DFT results

Within GW (G₀W₀@PBE), Ga3P2As in P3m1, #156 is found to have a calculated smallest direct gap of 1.807 eV. Within DFT-r2SCAN, BaCd2P2 in P-3m1, #164 ((11-20)-plane biaxial strain: -0.5%) is found to have a calculated smallest direct gap of 1.035 eV. Experiment gives unstrained BaCd2P2 (P-3m1) a band gap of 1.46 eV (powder, photoluminescence). An isolated sheet of cadmium dichloride was studied in HSE06@PBE, where its calculated smallest direct gap equals 5.288 eV. Within DFT-HSE06, ordered Sn0.5Ge0.5O in P4/nmm, #129 is found to have a calculated smallest direct gap of 2.705 eV. sodium tetrahydroxoborate in P2_1/c, #14 (at p = 1 GPa) was studied in PBE0@PBE, where its calculated smallest direct gap equals 7.899 eV. Within B3LYP, ordered In0.75Al0.25As in P3m1, #156 is found to have a calculated smallest direct gap of 1.192 eV. WMoS2Te2 in P3m1 was studied in DFT-HSE06, where its calculated smallest direct gap equals 1.584 eV. Within DFT-HSE06, zincblende gallium monophosphide in F-43m, #216 is found to have a calculated smallest direct gap of 2.636 eV. As measured, it has a smallest direct gap of 2.78 eV (E0 end point of the alloy series). Within mBJ, GeHfO4 in Cmmm is found to have a calculated smallest direct gap of 3.239 eV. Within BLYP, BaCaMoWO8 in I-4, #82 is found to have a calculated smallest direct gap of 3.651 eV. Within DFT-HSE06, MgGe2Br6 in P-3m1 is found to have a calculated smallest direct gap of 3.126 eV. Within HSE06@PBE, PbAl2HfO6 in P4/mmm, #123 is found to have a calculated smallest direct gap of 4.109 eV. In2Al2GaP5 in C2, #5 was studied in HSE06@PBE, where its calculated smallest direct gap equals 2.672 eV. Within r2SCAN+D3(BJ), ordered Na0.25Li1.75O in P-43m, #215 is found to have a calculated smallest direct gap of 5.061 eV. Within HSEsol, ordered Sc0.75In0.25N in Cmmm, #65 (uniaxial strain ∥ [001]: -2%) is found to have a calculated smallest direct gap of 1.733 eV. Sr3PbF8 in Cmmm was studied in LDA (VWN), where its calculated smallest direct gap equals 5.157 eV. Within rev-vdW-DF2, coesite (SiO2) in C2/c is found to have a calculated smallest direct gap of 5.859 eV. Measurements on SiO2 (P42/mnm) find an optical gap of 8.75 eV (single crystal, 290 K, optical absorption threshold). An isolated sheet of Pd2TeSeS2 was studied in PBE0@PBE, where its calculated smallest direct gap equals 3.026 eV. Cd3ZnSSe3 in Cm, #8 ((001)-plane biaxial strain: +3%) was studied in DFT-PBE, where its calculated smallest direct gap equals 0.433 eV. Within HSE06@PBE, ordered GaP0.875As0.125 in F-43m, #216 is found to have a calculated smallest direct gap of 2.145 eV. Within SCAN, ordered Mg0.5Zn0.5Te in P-4m2, #115 is found to have a calculated smallest direct gap of 1.858 eV. Within HSE06@PBE, HgZnS2 in P3m1 is found to have a calculated smallest direct gap of 0.964 eV. AlCd2InO5 in P63/mmc was studied in PBE0, where its calculated smallest direct gap equals 2.394 eV. Within revPBE+D3(BJ), ordered Ge0.5Si0.5O2 in P6_3mc, #186 (at p = 20 GPa) is found to have a calculated smallest direct gap of 5.491 eV.